crystal, space group, system, measured, method, remark, result
strontium digallide (SrGa2), "P6/mmm, no. 191", "neutral interstitial O, 24-atom cell, Sr-rich", -, MS2, doubtful: it includes the strain energy of another functional's geometry, formation enthalpy -3.2 eV
ordered Mg0.5Cd0.5Cr2Se4, "F-43m, no. 216", -, -, LDA (VWN), -, net magnetic moment μ 0.9 μB per atom
gallium(III) sulfide (Ga2S3), "R-3, no. 148", "(11-20) surface, 9.3 Å film", bulk Ga2S3 (α): optical gap = 3.42 eV (77 K), RPBE+D3, "doubtful: the cells may differ in a second way, such as a distortion that only some of them made, so their differences needn't come from the stated change", calculated energy gap 1.2 eV
rhombohedral chromium(III) chloride, "R-3, no. 148", -, "saturation moment per atom = 0.72 μB (in a saturating field, magnetometry)", DFT-LDA, -, net magnetic moment μ 0.8 μB per atom
BiInS3, "P21/m, no. 11", "(010) surface, 3.9 Å film", -, GGA-PBEsol, -, ionization potential (IP) 5.9 eV
ordered CuInS0.5Te0.5Se, "C2, no. 5", -, -, PBE+U, doubtful: it includes the strain energy of another functional's geometry, ΔH_mix relative to Cu2In2SSe3 (C2) and Cu2In2STe3 (C2) 4.706 meV per atom
CNNbTa, "P3m1, no. 156", "(11-20) surface, 9.0 Å film", -, GGA-PBEsol, -, surface energy per unit area 3.3 J m-2
cinnabar (mercury sulfide), "P3221, no. 154", "In-on-Hg substitution, 1 in 12", -, PBE+D3(BJ), -, a 4.036 Å; length of lattice vector c 9.624 Å; avg. dopant–NN distance (2 neighbors) 2.595 Å; volume change per atom -3.357 %
GaLuO3, "P3m1, no. 156", "Zr-on-Lu substitution, under -3.6% of biaxial strain in the (0001) plane (on the ordered crystal's own axes), 14.3% Zr", -, GGA-PBEsol, -, a 3.184 Å; length of lattice vector c 7.009 Å; avg. dopant–NN distance (6 neighbors) 2.094 Å; volume change per atom 3.799 %
zirconium disilicide (ZrSi2), "Cmcm, no. 63", "(001) surface, 5.5 Å film", -, AM05, doubtful: it includes the strain energy of another functional's geometry, surface energy per unit area 1.9 J m-2
WMo2, Fmmm, "(001) surface, 20.2 Å film", -, GGA-PBE, -, electronic density of states near the Fermi level (within about 0.2 eV) 0.733 states/eV per atom
wurtzite GaP, P63mc, "(10-10) surface, 6.7 Å film", GaP (F-43m): ionisation energy = 5.83 eV (photothreshold), HSE06@PBE, -, ionization potential (IP) 5.8 eV
AlLi3Mo2O6, "C2/m, no. 12", -, -, DFT-LDA, -, minimum interatomic distance 1.909 Å
Li2PdIn, F-43m, "(110) surface, 8.9 Å film", -, GGA-PBEsol, -, electronic density of states near the Fermi level (within about 0.2 eV) 0.481 states/eV per atom
AlInO3, "C2/m, no. 12", "(100) surface, 19.2 Å film", -, DFT-LDA, -, ionization potential (IP) 7.0 eV
CaIn2, P63/mmc, -, -, r²SCAN, -, electronic density of states near the Fermi level (within about 0.2 eV) 0.128 states/eV per atom